Calculated properties

W2CrO9 (tungsten chromium oxide) (space group Cmmm) by DFT (PBEsol) => density of states N(E) averaged over approximately E_F ± 0.4 eV 0.236 states/eV per atom
As2AlB3N6 (space group P3m1), at 4 GPa by PBEsol+D3(BJ) => density of states N(E) averaged over approximately E_F ± 0.4 eV 0.188 states/eV per atom
Ga2InB3As6 (space group P3m1) by DFT-LDA => density of states N(E) averaged over approximately E_F ± 0.4 eV 0.371 states/eV per atom
Zr4Cr3N7 (zirconium chromium nitride) (space group C2/m) by DFT-LDA => density of states N(E) averaged over approximately E_F ± 0.4 eV 0.348 states/eV per atom, spin polarization ratio near the Fermi energy 7.27 %, maximum spin magnetic moment on a single atom 2.825 μ_B
La3FeAl2O9 (lanthanum iron aluminum oxide) (space group P4/mmm), -3% uniaxial strain along [001] by DFT (PBE) => density of states N(E) averaged over approximately E_F ± 0.4 eV 0.213 states/eV per atom, strain energy per atom 9.291 meV/atom, uniaxial stress (tension positive) -8.682 GPa
cubic zirconium nitride by DFT (r2SCAN) => density of states N(E) averaged over approximately E_F ± 0.4 eV 0.313 states/eV per atom, G_Hill 158.6 GPa, isotropic Young's modulus in the Voigt–Reuss–Hill (VRH) scheme 396.1 GPa, elastic constant C11 472.4 GPa, elastic constant C12 204.5 GPa, elastic constant C13 114.9 GPa [lab value: shear modulus = 159 GPa (NaCl type), Young's modulus = 510 GPa (fcc), C11 = 471 GPa (295 K, neutron scattering), C12 = 88 GPa (rock salt)]
intermetallic Pt3Ni4 (space group Cm), no spin by DFT (PBE) (remark: doubtful) => density of states N(E) averaged over approximately E_F ± 0.4 eV 1.889 states/eV per atom
Nb3VO8 (space group C222) by WC => density of states N(E) averaged over approximately E_F ± 0.4 eV 0.303 states/eV per atom, spin polarization ratio near the Fermi energy -10.91 %, maximum spin magnetic moment on a single atom 0.877 μ_B
half-Heusler MnPdSb, spins alternating (111) planes by SCAN => density of states N(E) averaged over approximately E_F ± 0.4 eV 0.455 states/eV per atom, maximum spin magnetic moment on a single atom 4.239 μ_B [lab value: MnPdSb (F-43m): ordered moment = 3.95 μB (for Mn, XMCD sum rules)]
Fe3Co6InAl2 (space group Immm) by DFT (PBEsol) => density of states N(E) averaged over approximately E_F ± 0.4 eV 0.512 states/eV per atom, spin polarization ratio near the Fermi energy -13.83 %, maximum spin magnetic moment on a single atom 2.744 μ_B
K3Re2OBr10 (space group I4/mmm), -3% uniaxial strain along [001] by DFT (PBEsol) (remark: doubtful: the average over energy may be far from the value at the Fermi level itself, and can even change the other way) => density of states N(E) averaged over approximately E_F ± 0.4 eV 0.334 states/eV per atom, spin polarization ratio near the Fermi energy -41.30 %
CrVO4-type iron phosphate, no spin by DFT (PBEsol) => density of states N(E) averaged over approximately E_F ± 0.4 eV 0.883 states/eV per atom, E − E_FM (reference started ferromagnetic) 824.0 meV per Fe atom
HfZr2WF12 (hafnium zirconium tungsten fluoride) (space group R-3m), -1.5% uniaxial strain along [1-100] by DFT-LDA => density of states N(E) averaged over approximately E_F ± 0.4 eV 0.514 states/eV per atom, strain energy per atom 0.394 meV/atom, uniaxial stress (tension positive) -0.458 GPa
Hf2ZrNbO8 (hafnium zirconium niobium oxide) (space group P-4m2) by r²SCAN+rVV10 (remark: doubtful) => density of states N(E) averaged over approximately E_F ± 0.4 eV 0.259 states/eV per atom
Ge5C7 (space group Cm), -0.75% biaxial strain in the (010) plane by DFT (r2SCAN) => density of states N(E) averaged over approximately E_F ± 0.4 eV 0.145 states/eV per atom, strain energy per atom 0.312 meV/atom, average in-plane stress (σ_xx + σ_yy)/2 (tensile > 0) -0.795 GPa
C14 Laves phase NbFe2, spins ferromagnetic by DFT (r2SCAN) => density of states N(E) averaged over approximately E_F ± 0.4 eV 0.924 states/eV per atom, spin polarization ratio near the Fermi energy 29.19 %, maximum spin magnetic moment on a single atom 2.602 μ_B
Cu2FeSnSe4 (space group I-42m), +1.5% biaxial strain in the (001) plane, other dimensions held by DFT (r2SCAN) => density of states N(E) averaged over approximately E_F ± 0.4 eV 0.265 states/eV per atom, maximum spin magnetic moment on a single atom 3.226 μ_B
cubic SrVO3 (space group Pm-3m), spins ferromagnetic by SCAN => density of states N(E) averaged over approximately E_F ± 0.4 eV 0.329 states/eV per atom, spin polarization ratio near the Fermi energy 82.29 %
LiCo3Fe3Ge4 (lithium cobalt iron germanide) (space group R3m), +0.5% biaxial strain in the (11-20) plane by DFT (PBE) => density of states N(E) averaged over approximately E_F ± 0.4 eV 0.851 states/eV per atom, spin polarization ratio near the Fermi energy -36.25 %, maximum spin magnetic moment on a single atom 1.917 μ_B, strain energy per atom 0.567 meV/atom, average in-plane stress (σ_xx + σ_yy)/2 (tensile > 0) 1.429 GPa
Ti3V3C2N4 (space group C2/m), +2.4% biaxial strain in the (001) plane by DFT (r2SCAN) => density of states N(E) averaged over approximately E_F ± 0.4 eV 0.493 states/eV per atom, strain energy per atom 18.72 meV/atom, average in-plane stress (σ_xx + σ_yy)/2 (tensile > 0) 12.99 GPa
GeCo (space group Pm-3m), spins alternating (001) planes by DFT (PBE) => density of states N(E) averaged over approximately E_F ± 0.4 eV 0.783 states/eV per atom, maximum spin magnetic moment on a single atom 0.632 μ_B, energy relative to the ferromagnetically initialized state 42.00 meV per Co atom
Li2Zn2GaSb (lithium zinc gallium antimonide) (space group Pm), -1.2% biaxial strain in the (001) plane by DFT (PBE) => density of states N(E) averaged over approximately E_F ± 0.4 eV 0.168 states/eV per atom, strain energy per atom 2.132 meV/atom, average in-plane stress (σ_xx + σ_yy)/2 (tensile > 0) -1.579 GPa
niobium dioxide (NbO2) (space group C2/m), -3% uniaxial strain along [001] by DFT (r2SCAN) (remark: doubtful: the average over energy may be far from the value at the Fermi level itself, and can even change the other way) => density of states N(E) averaged over approximately E_F ± 0.4 eV 0.294 states/eV per atom
CrSO6 (space group I4/mmm), at 7.5 GPa by DFT (PBEsol) => density of states N(E) averaged over approximately E_F ± 0.4 eV 0.490 states/eV per atom
intermetallic MnAuNiIn (space group F-43m) by DFT (PBE) => density of states N(E) averaged over approximately E_F ± 0.4 eV 0.561 states/eV per atom, spin polarization ratio near the Fermi energy -28.61 %, maximum spin magnetic moment on a single atom 3.606 μ_B
spinel CuCrTiS4 (space group Imma), +0.5% biaxial strain in the (100) plane by DFT (PBEsol) => density of states N(E) averaged over approximately E_F ± 0.4 eV 0.320 states/eV per atom, spin polarization ratio near the Fermi energy 30.88 %, maximum spin magnetic moment on a single atom 2.672 μ_B, strain energy per atom 0.348 meV/atom, average in-plane stress (σ_xx + σ_yy)/2 (tensile > 0) 0.850 GPa
Ag4In7Sb (space group R3m) by rSCAN => density of states N(E) averaged over approximately E_F ± 0.4 eV 0.355 states/eV per atom
Cd2ZnO3 (space group C2/m) by rev-vdW-DF2 => density of states N(E) averaged over approximately E_F ± 0.4 eV 0.176 states/eV per atom
yttrium sesquicarbide (Y2C3) (space group I-43d) by DFT-LDA => density of states N(E) averaged over approximately E_F ± 0.4 eV 0.352 states/eV per atom
ZrCo6Ge3Si3 (space group P-6m2) by DFT (PBEsol) => density of states N(E) averaged over approximately E_F ± 0.4 eV 0.670 states/eV per atom
ordered W0.75Mo0.25Te2 (space group Pm) by PBE+D3(BJ) => density of states N(E) averaged over approximately E_F ± 0.4 eV 0.313 states/eV per atom
RuCo2NiSi8 (ruthenium cobalt nickel silicide) (space group Pmmm), +1.2% shear strain between [010] and [100] by DFT (r2SCAN) => density of states N(E) averaged over approximately E_F ± 0.4 eV 0.310 states/eV per atom